Rh2BaAsP [I4mm]
functional: DFT-r2SCAN
volume: 20.6 Å³/atom

Hg3Cd3S4Se2 [P3m1]
functional: DFT-r2SCAN
volume: 26.8 Å³/atom

beta-lutetium pyrosilicate
functional: rev-vdW-DF2
volume: 12.7 Å³/atom
expt.: volume 12.51 Å³/atom (293 K, diffraction)

HfSiO4 [I-4m2]
functional: DFT-r2SCAN
volume: 22.9 Å³/atom
expt.: HfSiO4 (I41/amd): volume 10.73 Å³/atom (diffraction)

ordered In0.5Ga0.5N [R3m]
functional: DFT-PBEsol
volume: 13.4 Å³/atom

AuNi4Sc [F-43m]
functional: PET-MAD-S 1.6 (machine-learned potential)
volume: 12.8 Å³/atom

K2CaIBr3 [Cm]
functional: SevenNet-l3i5+D3(BJ) (machine-learned potential)
volume: 34.1 Å³/atom

Cd3BeS3Te [R3m]
functional: DFT-HSE06
volume: 24.3 Å³/atom